Calculated properties

At the PBEsol level, cubic La2O3 in Ia-3 shows a volume of 17.9 Å³ per atom. Experiment gives it a volume of 18.62 Å³/atom (diffraction).
According to PBEsol, trigonal MnO₂Zn in P3m1, #156 (spins alternating (10-10) planes) has a volume of 12.1 Å³ per atom.